DFT results

We ran SCAN on L21 ZrNi$_2$Sn and found that its near-Fermi-level density of states (DOS, window half-width ≈ 0.2 eV) is 0.534 states/eV per atom and its average Fermi velocity is 4.022 10⁵ m/s.

We ran r2SCAN on TiMoN (I4$_1$md) (remark: without LO-TO splitting) and found that its highest optical phonon frequency at Γ is 614 cm-1.

When LaInGe (P6$_3$/mmc) is calculated with PBEsol, the B$_0$ is 64 GPa.

In experiments on Al4C3 (R-3m), the volume is 11.42 Å³/atom (diffraction). When rhombohedral aluminium carbide is calculated with PET-OMAD-S (machine-learned potential), the average volume per atom is 11 A^3/atom.

When B2 YMg (Pm-3m) is calculated with r2SCAN, the ρ(300 K) is 31 μΩ-cm.

When MgAgP (F$\bar{4}$3m) is calculated with PET-OMAD-S (machine-learned potential) (remark: without LO-TO splitting), the highest optical phonon frequency at Γ is 221 cm-1.

We ran PBE+D3(BJ) on Mg$_3$ZnF$_8$ (Immm) and found that its electron band mass is 0.52 mₑ.

We ran PBEsol on AgAlO2 (P63/mmc) (at 4 GPa) and found that its volume change is -2.241 %.

In experiments on unstrained MgO (Fm-3m), the volume is 9.35 Å³/atom (300 K, diffraction). We ran PBE on B1 magnesia (-3.6% biaxial strain in the (111) plane) and found that its average volume per atom is 9 A^3/atom.

When D022 titanium trialuminide (I4/mmm) (+1% uniaxial strain along [110]) is calculated with MACE-MPA-0 (machine-learned potential), the E(ε) − E(0) is 1.316 meV per atom and the applied uniaxial stress (σ > 0 for tension) is 2.669 GPa.

Measurements on unstrained Na2S (Fm-3m) find a volume of 23.39 Å³/atom (diffraction). We ran rVV10 on antifluorite Na2S (Fm-3m) (+2% biaxial strain in the (001) plane) and found that its average volume per atom is 24 A^3/atom.

We ran rSCAN on CuAu-ordered InGaP$_2$ (-2% biaxial strain in the (001) plane) and found that its reciprocal of the direction-averaged inverse hole effective mass is 0.203 mₑ, its E(ε) − E(0) is 7.201 meV per atom and its average in-plane normal stress (+ tensile, − compressive) is -2.644 GPa.